First-principles data

Calculations on triclinic Na2SrLa2CdTe2O12 [P1] with r2SCAN meta-GGA yield a modulus of rigidity of 49 GPa and an elastic modulus (E) of 124 GPa.
With HSE06 hybrid DFT, we obtain for cubic barium metaniobate [Fd-3m] a theoretical minimum direct band gap of 4.77 eV. In the lab, BaNb2O6 (C2221) shows a band gap of 3.84 eV (powder, diffuse reflectance).
Calculations on monoclinic Zn2Be8PoTe9 [Cm] with r²SCAN+rVV10 yield a bulk modulus K of 58 GPa.
Calculations on triclinic Y3HfSn8 [P-1] with r2SCAN meta-GGA yield a bulk modulus K of 69 GPa.
With DFT-LDA, we obtain for an orthorhombic Zr4IrPt3Au4(001) slab [Amm2] a surface energy γ of 2.14 J/m^2.
Calculations on Cs3Pd6Tl2Pb2Sn2 [P-3m1] with r²SCAN+rVV10 yield a ρ_calc of 6.63 g/cm^3, a decomposition energy (negative if stable) of 133 meV/atom, a cohesive energy of 3.42 eV/atom and a total DOS at the Fermi energy of 0.70 per eV per atom.
Calculations on a rhombohedral RbPb12MoS14(02-21) slab [R-3] with r²SCAN+rVV10 yield a surface energy γ of 0.45 J/m^2.
Calculations on rhombohedral Ti2ZnSb3 [R3m] with r2SCAN meta-GGA yield a max. atomic moment of 0.45 μB, a magnetization of 0.00 T, an abs((N_↑ − N_↓)/(N_↑ + N_↓)) at EF of 0.00 % and a ferromagnetic stabilization energy relative to the lowest competing magnetic order of -7 meV per magnetic atom.
With r2SCAN meta-GGA, we obtain for tetragonal B2AsP [I-42d] an electronic contribution to the dielectric constant from r2SCAN of 9.13.
With r²SCAN+rVV10, we obtain for rhombohedral AgAuSc2O4 [R-3m] a ρ_calc of 6.98 g/cm^3 and a cohesive energy of 5.84 eV/atom.
Calculations on orthorhombic Cd5(SH)S4Cl [Pmn21] with HSE06 hybrid DFT yield a theoretical energy gap of 2.49 eV.
With r2SCAN meta-GGA, we obtain for orthorhombic Sr2HfO4 [Pbca] a bulk modulus K of 130 GPa.
Calculations on a hexagonal MoTe(12-30) slab [P63/m] with r2SCAN meta-GGA yield an E_vac − EF of 5.10 eV.
Calculations on a neutral Ni vacancy in orthorhombic TaNi2Pt [Pmn21] with r2SCAN meta-GGA yield a net magnetic moment of the vacancy supercell relative to the pristine supercell of 0.00 μB.
With r2SCAN meta-GGA, we obtain for tetragonal ZnBe4S5 [I-4] a cell volume per atom of 15.4 Å3/atom.
With r2SCAN meta-GGA, we obtain for the (110) surface of LuAlO3 [Ia-3] a surface energy γ of 1.78 J/m^2.
With vdW-DF-cx, we obtain for monoclinic LaBi7S16 [Cm] (NSP calculation) a ρ_calc of 6.18 g/cm^3.
With r²SCAN+rVV10, we obtain for Ta5MoTe4 [Cmmm] a net magnetic moment μ of 0.00 μB/atom.
Calculations on monoclinic Os3As2S4 [P21/c] with r2SCAN meta-GGA yield a cell volume per atom of 16.3 Å3/atom.
With r2SCAN meta-GGA, we obtain for hexagonal KNb2PS2 [P63/mmc] a cell volume per atom of 18.6 Å3/atom.
With DFT (PBEsol), we obtain for a tetragonal Ta3Re2(105) slab [I4/mmm] an E_vac − EF of 4.81 eV.
Calculations on orthorhombic CeNb3O9 [Pna21] with r2SCAN meta-GGA (remark: the magnetic order is undecided) yield a net magnetic moment μ of 0.08 μB/atom.
Calculations on orthorhombic Cu2SiSe3 [Imm2] with r²SCAN+rVV10 yield an E_f of -0.34 eV/atom.
Calculations on KBiOTe [P4/nmm] with HSE06 hybrid DFT yield a theoretical energy gap of 0.76 eV.